DFT results

With DFT-HSE06, we obtain for Cu3WAs2 (P-4m2, #115) (on the lattice of CrCu3As2) a theoretical VBM–CBM gap of 0.0 eV.
Calculations on TiRhPt (Imm2, #44) with DFT-PBEsol yield a ΔH_f of -0.7 eV per atom.
Calculations on HgPb3Sn2Te6 (C2/m, #12) with r²SCAN+rVV10 yield a DOS within ~0.4 eV of E_F of 0.247 states/eV per atom.
With DFT-PBEsol, we obtain for Sr4Ag (Pm-3m, #221) a V/N of 47 Å^3/atom.
With PET-OMat-S (machine-learned potential), we obtain for InB3N4 (P-4m2, #115) a V/N of 8 Å^3/atom.
Calculations on TaIrAuNi (I-4m2) with DFT-HSE06 yield a lowest optical phonon frequency at Γ (imaginary shown as negative) of 98.03 cm^-1.
Calculations on wolframite-type NiMoO4 (+1.2% uniaxial strain along [100]) with DFT-r2SCAN (remark: not the ground state) yield a net magnetization of 0.3 μB/atom.
Calculations on Ca2AgCd (P4/mmm) with DFT (LDA) yield a V/N of 24 Å^3/atom.
With DFT-HSE06, we obtain for TiPt4Al (Cmmm, #65) (+3% biaxial strain in the (001) plane) (remark: without LO-TO splitting) a maximum zone-center phonon frequency (no LO-TO splitting) of 372 cm^-1.
Calculations on α-Si3N4 (P31c, #159) (+3% biaxial strain in the (11-20) plane) with DFT-PBEsol (remark: without LO-TO splitting) yield a maximum zone-center phonon frequency (no LO-TO splitting) of 974 cm^-1. As measured, unstrained Si3N4 (P31c) has a highest zone-centre phonon of 1034 cm⁻¹ (powder, Raman spectroscopy at room temperature).
Calculations on beta-TeO3 (+1.6% uniaxial strain along [0001], other dimensions held) with DFT (LDA) yield a theoretical direct gap E_g,dir of 1.111 eV.
Calculations on Ba2ZrPtO6 (Fm-3m) with DFT (LDA) yield a Voigt–Reuss–Hill shear modulus of 102.1 GPa, a Young's modulus (Voigt–Reuss–Hill average) of 260.1 GPa, a second-order elastic constant C11 of 381.0 GPa, a second-order elastic constant C12 of 96.70 GPa and a second-order elastic constant C44 of 81.67 GPa.